DFT results

formula, space group, case, theory, result, measured
BaCuScSe3, Cmcm, -, PBE, crystal density 5.47 g cm⁻³; decomposition energy (negative if stable) -51 meV atom⁻¹; cohesive energy 4.40 eV per atom, -
TlPaF6, P2/m, -, r²SCAN, atomic volume 17.0 Å³/atom, -
GdTaIr2Sb2, I-42d, -, r²SCAN, crystal density 12.37 g cm⁻³; cohesive energy 6.06 eV per atom, -
Ta4MnB5, Cmcm, -, r²SCAN, atomic volume 10.8 Å³/atom, -
CsTl2BiBr6, P21, -, r2SCAN+rVV10, atomic volume 37.3 Å³/atom, -
VZn6, C2/m, -, r²SCAN, atomic volume 14.6 Å³/atom, -
CuMnFeS3, Cm, -, r²SCAN, theoretical E_gap 0.22 eV, -
Ba2FeTiO6, R3m, -, r²SCAN, net spin moment 0.00 μB/atom, -
Cu2ZnSnS4, Pm, -, r²SCAN, theoretical E_gap 0.00 eV, -
Ca2Lu2O5, R-3m, -, a calculation of Eu²⁺'s light (r2SCAN+U ΔSCF and a learned potential's force constants), Eu²⁺ emission bandwidth at 300 K 356 meV, -
TaReOs, Ama2, -, PBE, crystal density 19.41 g cm⁻³; decomposition energy (negative if stable) 295 meV atom⁻¹; cohesive energy 8.11 eV per atom; N(EF) 0.88 per eV per atom, -
Ni6GaGe2, P-62m, -, r²SCAN, crystal density 9.05 g cm⁻³; decomposition energy (negative if stable) 43 meV atom⁻¹; cohesive energy 4.53 eV per atom; N(EF) 0.59 per eV per atom, -
PdSeIBr, P-1, -, r2SCAN+rVV10, net spin moment 0.00 μB/atom, -
Cr2VWO8, Immm, -, PBE+U, net spin moment 0.58 μB/atom, -
TaTc2Al, Fm-3m, -, r²SCAN, crystal density 11.18 g cm⁻³; decomposition energy (negative if stable) 64 meV atom⁻¹; cohesive energy 6.48 eV per atom; N(EF) 0.92 per eV per atom, -
CaMn4Fe3O12, Im-3, "double counting: following, kelvin: 600", PBEsol+DMFT at 600 K, "proportion of states on the magnetic ions at the poorer edge of the DMFT band gap, defined as 0 if the gap is absent or set by a broad band 0.0 %", -
wurtzite CoO, P63mc, -, HSE06, atomic volume 11.9 Å³/atom, CoO (Fm-3m): volume 9.71 Å³/atom (diffraction)
iodide of Millon's base (Hg2NI), -, -, r2SCAN+D4, atomic volume 28.3 Å³/atom, -
BeFe2O4, Fd-3m, -, PBE+U, theoretical minimum direct band gap 1.32 eV, -
Ca2HfO4, P21/c, "gap: HSE06, wavelength: 589, thickness: 500", "an independent-particle absorption spectrum (r2SCAN+rVV10, shifted to HSE06's gap)", theoretical absorption onset relative to the band gap 0.18 eV; polarization anisotropy of the absorption onset 0.18 eV; absorption coefficient at 589 nm 0.00 per μm; theoretical maximum solar cell efficiency for a film 500 nm thick 0.0 %; optical constant n at 589 nm 1.91; double refraction for 589 nm light 0.035, -
K6F7, P-1, -, HSE06, theoretical minimum direct band gap 3.21 eV, -
Na3VO4, P21/m, -, r²SCAN, net spin moment 0.00 μB/atom, -
MnO2, C2/m, -, r2SCAN+U, net spin moment 0.20 μB/atom, -
MnFe3Si, R3m, -, r²SCAN, crystal density 7.21 g cm⁻³; cohesive energy 4.50 eV per atom; N(EF) 0.718 per eV per atom, -